Formula & Space group & lab value & Method & Result \\
\hline
tetragonal CdBe$_4$Te$_5$ & I$\bar{4}$m2, tetragonal & - & DFT-HSE06 & theoretical lowest direct bandgap 2.47 eV; calculated density 5.30 g/cm^3; signed distance to the hull of all other phases (positive above) 40 meV per atom \\
monoclinic Na$_3$BiO$_4$ & P2/c, monoclinic & band gap = 2.61 eV (monoclinic, powder) & DFT-HSE06 & theoretical lowest direct bandgap 2.85 eV; calculated density 5.45 g/cm^3; signed distance to the hull of all other phases (positive above) -62 meV per atom \\
rhombohedral YBi$_3$Te$_6$ & R3m, rhombohedral & - & HSE06+D3 & theoretical lowest direct bandgap 0.91 eV; calculated density 7.60 g/cm^3; signed distance to the hull of all other phases (positive above) 25 meV per atom \\
monoclinic CaV$_4$S$_8$ & Cm, monoclinic & - & DFT-HSE06 & theoretical lowest direct bandgap 1.05 eV \\